Task: estimate the PET-OMat-S (machine-learned potential) result for monoclinic HgPbZn8Se6Te4 [C2, No. 5] (remark: without LO-TO splitting).
Answer: highest optical phonon frequency at Γ 205 cm-1

Task: estimate the r²SCAN+D3(BJ) result for monoclinic ordered PtS0.75Se0.75Te0.5 [Cm, No. 8].
Answer: E_f -0.42 eV/atom

Q: What does PET-OMat-S (machine-learned potential) give for Cd7STe6 [I-4m2]?
A: The compression modulus is 36 GPa.

Task: estimate the HSE result for Ca2SnO4 [Pbam] (+3% biaxial strain in the (001) plane, other dimensions held).
Answer: mean nearest-neighbor separation 2.182 Å, shortest Ca–X distance (X in the first shell) 2.396 Å and longest Ca bond length in the first coordination shell 2.852 Å

Task: estimate the LDA result for blue gold (AuIn2) (biaxial ε∥ = -1.5%, (110) plane).
Answer: average volume per atom 22.4 Å³/atom
As measured, unstrained AuIn2 (Fm-3m) has a volume of 22.91 Å³/atom (diffraction).

Task: estimate the LDA result for orthorhombic IrRh2Fe3Pd2 [Fmmm, No. 69].
Answer: D(E) averaged from about 0.2 eV below to about 0.2 eV above EF 0.899 states/eV per atom, degree of spin polarisation around EF 2.21 % and largest local magnetic moment (spin contribution) 2.966 μB

Q: What does MS0 give for Hf4CAs [I41md]?
A: The average volume per atom is 19.3 Å³/atom.

Q: What does r²SCAN give for AgRu2Al3In [Amm2]?
A: The average volume per atom is 15.5 Å³/atom.

Q: What does r²SCAN give for orthorhombic ordered Hf1.5Ti0.5N [Amm2, No. 38] (biaxial ε∥ = +0.5%, (001) plane)?
A: The average volume per atom is 14.6 Å³/atom.

Q: What does r²SCAN give for orthorhombic CrCo [Pnma, No. 62] (5 GPa)?
A: The D(E) averaged from about 0.2 eV below to about 0.2 eV above EF is 1.114 states/eV per atom.

Q: What does r²SCAN give for orthorhombic TaTi3Co12 [Immm, No. 71] (4.5 GPa) (remark: doubtful)?
A: The unit cell dimension a is 4.957 Å, the b lattice parameter is 7.595 Å, the length of lattice vector c is 9.920 Å, the volumetric mass density is 9.176 g/cm3, the mean nearest-neighbor separation is 2.465 Å and the shortest Ti–X distance (X in the first shell) is 2.458 Å.

Task: estimate the HSE06+D3 result for C8H2F4Se4 [C2/m] (at 4.5 GPa).
Answer: average volume per atom 14.6 Å³/atom

Q: What does GGA-PBEsol give for RbTiPO5 [Pna21]?
A: The unit cell dimension a is 12.96 Å, the b lattice parameter is 6.505 Å, the length of lattice vector c is 10.57 Å, the volumetric mass density is 3.644 g/cm3, the mean nearest-neighbor separation is 1.760 Å and the shortest P–X distance (X in the first shell) is 1.534 Å.
In experiments on it, a = 12.963, b = 6.503, c = 10.562 Å (293 K, diffraction, on the paper's own axes) and the density is 3.64 g/cm³ (KTP type).

Task: estimate the GGA-PBEsol result for tetragonal Mg2BeZn2Te5 [I-4m2, No. 119] (ε_[110] = -2.4%, uniaxial).
Answer: calculated bandgap energy 1.77 eV

Task: estimate the GGA-PBEsol result for Ba3SnO5 [P-43m].
Answer: lowest ω_opt(Γ) (< 0 if imaginary) 59.38 cm-1

Task: estimate the GGA-PBEsol result for orthorhombic FePt5 [Cmmm, No. 65] (AFM stacking of FM (001) layers).
Answer: magnetic moment 0.00 μB per atom

Q: What does r²SCAN give for orthorhombic Ba2CaV2O7 [Cmc21, No. 36]?
A: The largest local magnetic moment (spin contribution) is 0.930 μB.

Task: estimate the HSE result for triclinic Zn3P2O8 [P-1, No. 2] (ε_[010] = -1.5%, uniaxial).
Answer: calculated bandgap energy 5.29 eV

Task: estimate the GGA-PBEsol result for tetragonal Ba3HfGeO7 [I4mm, No. 107].
Answer: average volume per atom 14.7 Å³/atom

Task: estimate the LAK result for triclinic NbPtAg3Pd [P1, No. 1] (remark: doubtful: it includes the strain energy of another functional's geometry).
Answer: E_f 0.01 eV/atom

Task: estimate the B1WC result for Hf4SnS7Se3 [P3m1].
Answer: calculated bandgap energy 1.33 eV

Task: estimate the SevenNet-l3i5 (machine-learned potential) result for orthorhombic Sc2GeSe [Fmmm, No. 69].
Answer: energy per atom referenced to the Pmmn atomic arrangement -7.724 meV atom⁻¹

Task: estimate the r²SCAN result for trigonal Tl2LiMnH6 [P-3m1, No. 164] (4 GPa).
Answer: calculated bandgap energy 0.17 eV

Task: estimate the HSE result for trigonal Cd2Zn4S3Se3 [P3m1, No. 156].
Answer: electron effective mass m* 0.16 m₀